Simulation summary

TiWAl2Co2 [Pm] | r2SCAN+rVV10 (remark: doubtful: it includes the strain energy of another functional's geometry) | enthalpy of formation -0.23 eV/atom
ZrPt3Si4 [Pm] | WC (remark: doubtful: it includes the strain energy of another functional's geometry) | enthalpy of formation -0.60 eV/atom
CoAl2 [Fddd] | RPBE | enthalpy of formation -0.39 eV/atom
GeBiSbSe4 [I-4m2] | DFT (LDA) | enthalpy of formation -0.19 eV/atom
PrMn3C2 [P6/mmm] | PET-OMat-S (machine-learned potential) | enthalpy of formation -0.03 eV/atom
B2 AlRu | vdW-DF-cx | enthalpy of formation -0.61 eV/atom [measured: formation enthalpy = -0.6431 eV/atom (powder, direct synthesis calorimetry)]
Hf2MoN3 [P-3m1] | DFT-PBE (remark: doubtful: it includes the strain energy of another functional's geometry) | enthalpy of formation -1.30 eV/atom
hexagonal Ti3Sn | DFT-PBEsol | enthalpy of formation -0.35 eV/atom
Zr5C2N3 [R-3m] | DFT-PBEsol (remark: doubtful: it includes the strain energy of another functional's geometry) | enthalpy of formation -1.72 eV/atom
Rb4VS4 [P-43m] | DFT-PBE | enthalpy of formation -1.04 eV/atom
zinc-blende germanium carbide [F-43m] | AM05 (remark: doubtful: it includes the strain energy of another functional's geometry) | enthalpy of formation 0.36 eV/atom
In5PAs4 [R3m] | DFT-r2SCAN | enthalpy of formation -0.38 eV/atom
CoPtSi2 [P4mm] | DFT-PBEsol | enthalpy of formation -0.57 eV/atom
ordered ReS0.5Se1.5 [P3m1] | PBE+D3(BJ) | enthalpy of formation -0.18 eV/atom
VWCAs [R3m] | r2SCAN+rVV10 (remark: doubtful: it includes the strain energy of another functional's geometry) | enthalpy of formation -0.24 eV/atom
Be3CaO4 [Amm2] | SevenNet-0 (machine-learned potential) | enthalpy of formation -2.51 eV/atom
AuAlNI [R3m] | PET-MAD-S 1.6 (machine-learned potential) (remark: doubtful: it includes the strain energy of another functional's geometry) | enthalpy of formation -0.24 eV/atom
Ni3Pd3Sn2 [Pmm2] | DFT-PBEsol | enthalpy of formation -0.31 eV/atom
HgSnSTe [Amm2] | rev-vdW-DF2 | enthalpy of formation -0.21 eV/atom
α-cadmium diphosphide | DFT-PBE | enthalpy of formation -0.16 eV/atom
Hf2Ta3C5 [R-3m] | DFT-PBEsol | enthalpy of formation -0.85 eV/atom
AlAg [Pm-3m] | PET-OMAD-S (machine-learned potential) | enthalpy of formation 0.00 eV/atom
Ta3S4 [P6_3/m] | DFT-PBE | enthalpy of formation -0.99 eV/atom
ordered AlAs0.25Sb0.75 [Amm2] | DFT-PBE (remark: doubtful: it includes the strain energy of another functional's geometry) | enthalpy of formation -0.22 eV/atom
Hf5S9Se [P3m1] | PBE+D3(BJ) | enthalpy of formation -1.66 eV/atom
Mo4SeS7 [Cm] | PBE+D3(BJ) | enthalpy of formation -0.96 eV/atom
Cd6SSe5 [P3m1] | PET-OMat-S (machine-learned potential) | enthalpy of formation -0.62 eV/atom
La2ScTl9 [P-3m1] | DFT-r2SCAN (remark: doubtful: it includes the strain energy of another functional's geometry) | enthalpy of formation -0.32 eV/atom
InGaAsP [P1] | DFT-PBE | enthalpy of formation -0.28 eV/atom
CoPt3Ni2Cu6 [Pmm2] | DFT-PBE (remark: doubtful: it includes the strain energy of another functional's geometry) | enthalpy of formation -0.02 eV/atom
FePtB2 [Amm2] | DFT-PBEsol | enthalpy of formation -0.15 eV/atom
Zr2CTe2 [I4/mmm] | PET-OMat-S (machine-learned potential) (remark: doubtful: it includes the strain energy of another functional's geometry) | enthalpy of formation -0.56 eV/atom